Calculated properties

* GaScO3 in R3c, no. 161: DFT-PBE density 4.902 g/cm³, mean distance to the nearest neighbour 1.980 Å, lattice constant a 5.229 Å, lattice constant c 13.96 Å, mean distance from Ga to its 6 nearest neighbours 2.053 Å
* Ga2Ag2SeS3 in C2, no. 5: DFT-PBEsol density 5.073 g/cm³, mean distance to the nearest neighbour 2.356 Å, lattice constant a 12.03 Å, lattice constant b 5.666 Å, lattice constant c 5.765 Å, β of the conventional cell 118.0 °
* ZnZr in Pmma, no. 51: DFT-PBEsol density 7.273 g/cm³, mean distance to the nearest neighbour 2.853 Å, mean distance from Zr to its 12 nearest neighbours 3.000 Å, mean distance from Zn to its 12 nearest neighbours 3.000 Å
* InSc3Fe2S8 in R-3m, no. 166: DFT-PBE density 3.501 g/cm³, mean distance to the nearest neighbour 2.413 Å, lattice constant a 7.442 Å, lattice constant c 18.33 Å, mean distance from In to its 6 nearest neighbours 2.649 Å, mean distance from Sc to its 6 nearest neighbours 2.591 Å
* AlGaSc2O6 in R3, no. 146: DFT-PBE density 4.462 g/cm³, mean distance to the nearest neighbour 1.952 Å, mean distance from Sc to its 6 nearest neighbours 2.131 Å
* MoNbTi2Zr4Si8 in Cm, no. 8: DFT-PBE density 5.555 g/cm³, mean distance to the nearest neighbour 2.540 Å, lattice constant a 10.32 Å, lattice constant b 7.477 Å, lattice constant c 8.493 Å, β of the conventional cell 127.2 °
* Ag4KCsCl4IBr in Pm, no. 6: DFT-PBEsol density 4.362 g/cm³, mean distance to the nearest neighbour 2.719 Å, lattice constant a 7.438 Å, lattice constant b 5.682 Å, lattice constant c 9.107 Å, β of the conventional cell 109.6 °
* TeSe in P4/mmm: DFT-PBEsol density 6.394 g/cm³, mean distance to the nearest neighbour 2.869 Å, mean distance from Te to its 6 nearest neighbours 2.999 Å, mean distance from Se to its 6 nearest neighbours 2.999 Å
* IrNiPt6Si8 in Cm, no. 8: DFT-r2SCAN density 11.71 g/cm³, mean distance to the nearest neighbour 2.386 Å, lattice constant a 11.01 Å, lattice constant b 7.131 Å, lattice constant c 5.952 Å, β of the conventional cell 90.09 °
* PtPd2MgN3F3 in Pm, no. 6: DFT-PBE density 6.482 g/cm³, mean distance to the nearest neighbour 1.931 Å, lattice constant a 6.242 Å, lattice constant b 3.082 Å, lattice constant c 7.627 Å, β of the conventional cell 112.0 °
* GaAl3Zn6O12 in Pm, no. 6: DFT-PBE density 5.008 g/cm³, mean distance to the nearest neighbour 1.952 Å, lattice constant a 5.487 Å, lattice constant b 3.168 Å, lattice constant c 14.14 Å, β of the conventional cell 97.44 °
* YFePt4 in P-6m2: DFT-PBEsol density 14.90 g/cm³, mean distance to the nearest neighbour 2.682 Å, lattice constant a 5.280 Å, lattice constant c 4.271 Å, mean distance from Pt to its 6 nearest neighbours 2.621 Å
* LiAgSnSbAs in Pmm2: DFT-PBE density 5.492 g/cm³, mean distance to the nearest neighbour 2.714 Å, mean distance from Sb to its 6 nearest neighbours 2.861 Å, mean distance from As to its 6 nearest neighbours 2.726 Å
* AgSe3 in Im-3m, no. 229: DFT-r2SCAN density 6.759 g/cm³, mean distance to the nearest neighbour 2.767 Å, lattice constant a 5.533 Å, mean distance from Se to its 6 nearest neighbours 2.767 Å
* AlScY2In4N8 in P3m1, no. 156: DFT-PBEsol density 5.598 g/cm³, mean distance to the nearest neighbour 2.107 Å, lattice constant a 3.539 Å, lattice constant c 22.45 Å, mean distance from Al to its 4 nearest neighbours 2.045 Å, mean distance from Sc to its 4 nearest neighbours 2.119 Å
* Cd2HgZn2Se4S in Cm: DFT-PBE density 5.660 g/cm³, mean distance to the nearest neighbour 2.528 Å, lattice constant a 13.94 Å, lattice constant b 4.196 Å, lattice constant c 10.38 Å, β of the conventional cell 119.1 °
* ScSnGeSbS5 in P3m1: rVV10 density 4.115 g/cm³, mean distance to the nearest neighbour 2.700 Å, lattice constant a 3.915 Å, lattice constant c 15.76 Å, mean distance from S to its 3 nearest neighbours 2.708 Å
* elpasolite InAgCs2Cl6: DFT-PBEsol density 4.162 g/cm³, mean distance to the nearest neighbour 2.773 Å, lattice constant a 10.38 Å, mean distance from Cl to its 2 nearest neighbours 2.596 Å [experiment: a = 10.481 Å (cubic double perovskite (elpasolite), powder XRD)]
* Sn2Au2CuMn3 in Amm2, no. 38: DFT-PBE density 10.54 g/cm³, mean distance to the nearest neighbour 2.781 Å, lattice constant a 4.482 Å, lattice constant b 5.824 Å, mean distance from Cu to its 12 nearest neighbours 2.884 Å, mean distance from Au to its 12 nearest neighbours 2.893 Å
* SnGeSi2O8 in Pmmm: DFT-PBEsol density 5.535 g/cm³, mean distance to the nearest neighbour 1.834 Å, lattice constant a 2.869 Å, lattice constant b 6.231 Å, lattice constant c 6.300 Å, mean distance from Ge to its 6 nearest neighbours 1.887 Å
* Hf2WNbO8 in Pm, no. 6: DFT-r2SCAN density 8.716 g/cm³, mean distance to the nearest neighbour 2.020 Å, lattice constant a 4.862 Å, lattice constant b 3.069 Å, lattice constant c 9.725 Å, β of the conventional cell 90.00 °
* BaSrZrRuO6 in F-43m: DFT-PBEsol density 6.424 g/cm³, mean distance to the nearest neighbour 2.163 Å, lattice constant a 8.096 Å, mean distance from Sr to its 12 nearest neighbours 2.863 Å, mean distance from Ba to its 12 nearest neighbours 2.863 Å
* CdPbCs2Br3Cl3 in Cmmm, no. 65: DFT-PBE density 4.221 g/cm³, mean distance to the nearest neighbour 2.997 Å, lattice constant a 10.94 Å, lattice constant b 11.54 Å, lattice constant c 5.803 Å, mean distance from Cl to its 2 nearest neighbours 2.791 Å
* Ni3Co5Ge5Si3 in Pm, no. 6: DFT-PBE density 7.412 g/cm³, mean distance to the nearest neighbour 2.317 Å, lattice constant a 5.301 Å, lattice constant b 3.261 Å, lattice constant c 11.90 Å, β of the conventional cell 90.02 °
* TeSe2 in P1, no. 1: DFT (LDA) density 6.293 g/cm³, mean distance to the nearest neighbour 2.560 Å, mean distance from Te to its 2 nearest neighbours 2.667 Å, mean distance from Se to its 2 nearest neighbours 2.587 Å
* Cr3V in Fm-3m, no. 225: DFT-PBEsol density 7.476 g/cm³, mean distance to the nearest neighbour 2.462 Å, lattice constant a 5.686 Å, mean distance from V to its 8 nearest neighbours 2.462 Å, mean distance from Cr to its 8 nearest neighbours 2.462 Å
* AlCo4SiO8 in F-43m, no. 216: DFT-PBE density 5.017 g/cm³, mean distance to the nearest neighbour 1.811 Å, lattice constant a 8.215 Å, mean distance from Al to its 4 nearest neighbours 1.778 Å, mean distance from Si to its 4 nearest neighbours 1.676 Å
* In2Pd4Ca3Sr in P1, no. 1: DFT-r2SCAN density 6.037 g/cm³, mean distance to the nearest neighbour 2.867 Å, lattice constant a 5.828 Å, lattice constant b 5.868 Å, lattice constant c 8.221 Å, mean distance from Sr to its 15 nearest neighbours 3.467 Å
* GaAl5P3As3 in P31m, no. 157: DFT-PBE density 3.261 g/cm³, mean distance to the nearest neighbour 2.412 Å, lattice constant a 6.864 Å, lattice constant c 6.517 Å, mean distance from Ga to its 4 nearest neighbours 2.436 Å, mean distance from Al to its 4 nearest neighbours 2.432 Å
* Al3Ga5N3SbAs4 in P3m1, no. 156: DFT (LDA) density 5.107 g/cm³, mean distance to the nearest neighbour 2.170 Å, lattice constant a 3.686 Å, lattice constant c 24.68 Å, mean distance from As to its 4 nearest neighbours 2.364 Å, mean distance from Sb to its 4 nearest neighbours 2.595 Å
* Ni2PtFe3 in C2/m: DFT-PBE density 10.81 g/cm³, mean distance to the nearest neighbour 2.564 Å, lattice constant a 4.473 Å, lattice constant b 7.754 Å, lattice constant c 4.502 Å, β of the conventional cell 109.2 °
* In2ScYO6 in R3, no. 146: DFT-PBE density 5.750 g/cm³, mean distance to the nearest neighbour 2.137 Å, mean distance from Sc to its 6 nearest neighbours 2.154 Å, mean distance from Y to its 6 nearest neighbours 2.292 Å